Computed values

formula & space group & system & theory & remark & result & measured \\
\hline
Fe$_{5}$Ni$_{3}$PdPt & #38 & - & PET-OMat-S (machine-learned potential) & - & bulk modulus B$_{0}$ 158 GPa & - \\
CaPPd & #194 & - & WC & - & D(E) averaged from about 0.2 eV below to about 0.2 eV above E$_{F}$ 0.614 states/eV per atom & - \\
MnFe8Pd2Ni & Pmm2 & +1.2% uniaxial strain along [001] & HISS & - & D(E) averaged from about 0.4 eV below to about 0.4 eV above E$_{F}$ 0.271 states/eV per atom; near-E$_{F}$ spin polarization -40.25 %; maximum spin magnetic moment on a single atom 3.819 Bohr magnetons & - \\
CS2 & Pa-3 & at 1.5 GPa & HSE06+D3(BJ) & - & cell volume per atom 23 A^3/atom & - \\
N-Nb$_{2}$O$_{5}$ & - & -1% (001) biaxial strain & HISS & - & electron band mass 0.69 m_0 & unstrained Nb2O5 (phase not stated): electron mass 3 m_e (density-of-states) \\
AsPd$_{5}$Pt & #123 & - & DFT-PBEsol & without LO-TO splitting & highest phonon wavenumber at q = 0 (without LO–TO splitting) 253 cm⁻¹ & - \\
thiourea phase V (CH$_{4}$N$_{2}$S) & - & -1.2% strain applied along the [001] axis & rVV10 & - & cell volume per atom 11 A^3/atom & unstrained CH4N2S (Pnma): volume 11.27 Å³/atom (diffraction) \\
CrH$_{6}$Na$_{3}$ & #12 & - & DFT-PBEsol & - & maximum spin magnetic moment on a single atom 2.642 Bohr magnetons; median of the optical transition energies 5.996 eV & - \\
MgOSr$_{3}$ & #221 & - & hybrid DFT (HSE06) & - & calculated E$_{gap}$ 0.0 eV & - \\
C$_{10}$H$_{14}$O$_{4}$Pt & #2 & at 2 GPa & DD-RSH-CAM & - & calculated E$_{gap}$ 5.2 eV & - \\
BCo & #141 & +1% (001) biaxial strain & DFT (r2SCAN) & doubtful: the average over energy may be far from the value at the Fermi level itself, and can even change the other way & D(E) averaged from about 0.2 eV below to about 0.2 eV above E$_{F}$ 0.621 states/eV per atom & - \\
Cr$_{3}$CsK$_{2}$Te$_{6}$ & #12 & AFM, alternating (100) planes & DFT (r2SCAN) & - & maximum spin magnetic moment on a single atom 3.273 Bohr magnetons; total energy with respect to the ferromagnetically initialized calculation 83.97 meV per Cr atom & - \\
ordered Ga$_{0.5}$Al$_{0.5}$Te$_{0.125}$Se$_{0.875}$ & #156 & - & HSE06+D3(BJ) & - & calculated E$_{gap}$ 1.4 eV & - \\
AgH$_{6}$IrLi$_{2}$ & #164 & +1% (0001) biaxial strain & hybrid DFT (HSE06) & - & calculated E$_{g}$^dir 3.869 eV & - \\
Au$_{2}$Cu$_{3}$In$_{2}$Ni & #38 & - & DFT-PBEsol & - & lowest ω$_{opt}$(Γ) (< 0 if imaginary) 45.01 cm⁻¹ & - \\
Co$_{4}$Ge$_{4}$TaV$_{3}$ & #9 & - & hybrid DFT (HSE06) & doubtful: it includes the strain energy of another functional's geometry & heat of formation -0.2 eV atom⁻¹ & - \\
Cu2CoAlO4 & P-3m1 & - & DFT (r2SCAN) & - & cell volume per atom 10 A^3/atom & - \\
ordered MgSe$_{0.5}$Te$_{0.5}$ & #8 & Cm-ordered & MACE-MPA-0 (machine-learned potential) & - & bulk modulus B$_{0}$ 40 GPa & - \\
Cu$_{4}$KS$_{3}$ & #123 & -1% (001) biaxial strain & DFT-PBEsol & - & cell volume per atom 17 A^3/atom & - \\
ordered VS$_{0.5}$Se$_{1.5}$ & #31 & -1.5% (001) biaxial strain & r2SCAN+rVV10 & - & lattice parameter along the a axis 3.287 Å; lattice parameter b 5.825 Å; lattice parameter c 12.37 Å; density 5.200 g/cm³; nearest-neighbor distance averaged over all atoms 2.398 Å; minimum first-shell distance around Se 2.452 Å & - \\
Al$_{5}$Sb$_{3}$Se$_{3}$ & #25 & +1.6% strain applied along the [010] axis & hybrid DFT (HSE06) & - & calculated E$_{g}$^dir 1.459 eV; hole conductivity effective mass (directional harmonic mean) 0.283 m_0; strain energy 1.582 meV per atom; axial stress under uniaxial loading (tensile positive) 1.135 GPa & - \\
H$_{2}$KO$_{3}$PS & #8 & biaxially strained by +3% in the (001) plane, cell otherwise fixed & LAK & - & calculated E$_{g}$^dir 5.071 eV & - \\
LaInHgS3 & Cmcm & +0.5% uniaxial strain along [100] & DFT (r2SCAN) & - & cell volume per atom 28 A^3/atom & - \\
GaLaO & #129 & - & DFT-PBEsol & - & cell volume per atom 21 A^3/atom & - \\